First-principles data

r²SCAN+D3(BJ) run on ZrTeSe₄ in C2/m finished: ΔHf = -0.8 eV/atom
r2SCAN run on FeCo2Ga in Fm-3m, +0.8% biaxial strain in the (001) plane finished: net magnetic moment μ = 1.3 μB per atom [measured: unstrained FeCo2Ga (Fm-3m): net moment 1.26 μB/atom]
PBEsol run on ScAg₅As in P4/mmm (remark: without LO-TO splitting) finished: highest optical phonon frequency at Γ = 215 cm^-1
r2SCAN run on SbAl₂B₂As₅ in R3m finished: volume per atom = 21 Å^3/atom
MEAM (force field) run on Nb₈Fe in Fmmm finished: Hill shear modulus = 36.41 GPa, E_Hill = 102.1 GPa, ν_VRH = 0.402, polycrystalline longitudinal elastic wave velocity vl = 5.080 km/s, transverse sound velocity vt of the polycrystalline aggregate = 2.060 km/s, elastic Debye temperature θD = 269.1 K
LDA+U run on Cu₂MnHfS₄ in I4̄2m finished: maximum local spin moment = 4.481 μ_B
HISS run on Fe₃Pt₄In in Pmmm, at the lattice parameters of Fe₃Pt₄Al finished: computed band gap = 0.0 eV
HSE06+BSE run on lithium metaarsenite (LiAsO₂) in P4/nmm finished: median energy of optical transitions = 3.519 eV
r²SCAN+rVV10 run on SnPt₂MoTe₈ in P2/m finished: density of electronic states g(E) within roughly 0.4 eV on either side of the Fermi level = 0.493 states/eV per atom
r²SCAN+rVV10 run on PdBi2F12 in P-1 (remark: doubtful: two programs disagree under rev-vdW-DF2) finished: ΔHf = -1.9 eV/atom
PBEsol+D3 run on cadmium sulphide (CdS) in R3̄m (remark: doubtful: it relaxed to a cell whose proportions differ from the given one's by over 8%) finished: volume per atom = 23 Å^3/atom [measured: CdS (F-43m): volume 24.81 Å³/atom (diffraction)]
PBEsol run on SnSi₄Ge₄C in Cm, (100) biaxial strain, ε∥ = +2.25%, ε⊥ = 0 finished: energy relative to the unstrained structure = 11.85 meV atom⁻¹, mean biaxial stress (tension positive) = 4.086 GPa
r²SCAN0 run on TiSn₂Pt₂Se₁₀ in P3m1 (remark: doubtful) finished: computed band gap = 0.8 eV
revTPSS run on TaNb₂W₃Al₂ in C2 finished: density of electronic states g(E) within roughly 0.2 eV on either side of the Fermi level = 0.980 states/eV per atom
optPBE-vdW run on Ti₂NbCo₃ in Amm2 (remark: doubtful: it includes the strain energy of another functional's geometry) finished: ΔHf = 0.1 eV/atom
v2-sregTM run on UCo2Ni2In in C2221 finished: computed band gap = 0.0 eV
r2SCAN run on Ga₃B₃P₂Sb₄ in Cm finished: computed band gap = 0.3 eV
PBEsol run on YZnAl₄ in F4̄3m finished: ΔHf = -0.1 eV/atom
LDA run on CABB double perovskite, pressurized to 1.5 GPa finished: directionally averaged hole effective mass (harmonic mean) = 0.286 m0
AM05 run on Nb₂Mn in I4/mmm finished: density of electronic states g(E) within roughly 0.2 eV on either side of the Fermi level = 0.541 states/eV per atom, average Fermi velocity = 5.662 10⁵ m/s
LDA run on Nb₅CoZn₄ in P4/mmm finished: volume per atom = 15 Å^3/atom
mBEEF run on AuSi₄As₂ in C2/m finished: density of electronic states g(E) within roughly 0.2 eV on either side of the Fermi level = 0.268 states/eV per atom
PBEsol run on LuCoGa5 in P4/mmm finished: density of electronic states g(E) within roughly 0.2 eV on either side of the Fermi level = 0.285 states/eV per atom
SevenNet-0 (machine-learned potential) run on Ba2ZrGeO6 in P4/mmm finished: lowest optical phonon frequency at Γ (imaginary shown as negative) = -240.5 cm^-1